Computed values

La2ZnTiO6 in Fm-3m | MACE-MPA-0 (machine-learned potential) | formation energy -3.02 eV per atom
VSe in P63mc | PET-OMat-S (machine-learned potential) | energy relative to the rocksalt structure 63.97 meV/atom
tetragonal Pb3S2Se in I4/mmm | DFT (PBE) | hole mass (harmonic mean over directions) 0.126 m_e
cubic Te (tellurium) in Pm-3m, uniaxial strain ε = -2% along [110] | DFT (PBEsol) (remark: doubtful) | energy relative to the unstrained cell 0.402 meV/atom
cubic Co3CdN in Pm-3m | revPBE | volume 11.6 Å³ per atom [experiment: volume 11.34 Å³/atom (diffraction)]
orthorhombic CoNiCu2 in Pmm2, uniaxial strain ε = +2% along [100] | DFT (PBE) | longest distance from Cu to its first shell of neighbours 2.646 Å
tetragonal MgCd4S4Se in I-4m2 | DFT-LDA | volume 23.9 Å³ per atom
trigonal HfNbN2 in P3m1 | MACE-MPA-0 (machine-learned potential) (remark: doubtful: it relaxed to a cell whose proportions differ from the given one's by over 8%) | shear modulus (Hill average) 38.63 GPa | Young's modulus (Hill average) 109.0 GPa | elastic constant C11 269.9 GPa | elastic constant C12 178.0 GPa | elastic constant C13 184.2 GPa | elastic constant C33 213.5 GPa
monoclinic Si2CGe in Cm, (010) biaxial strain, ε_∥ = -3.6%, ε_⊥ = 0 | DFT (PBE) | density of states within about 0.2 eV of the Fermi level 0.112 states/eV per atom | mean in-plane stress, positive in tension -13.09 GPa
HfSnSi2O8 in Pm, +3% biaxial strain in the (001) plane | AM05 | hole mass (harmonic mean over directions) 1.775 m_e
monoclinic ordered Sn0.5Ge0.5O2 in P2/c, (001) biaxial strain, ε_∥ = +2%, ε_⊥ = 0 | SCAN | mean electron effective mass 0.17 electron masses
tetragonal Y2ScInN4 in I4/mmm | DFT (PBE) | volume 13.6 Å³ per atom